Li3Cr5NbF18 (#150); r2SCAN+U; volume per atom: 11.7 Å3/atom
LiPO3 (#39); r2SCAN0; volume per atom: 11.7 Å3/atom; vs expt.: LiPO3 (P21/c): volume 11.91 Å³/atom (diffraction)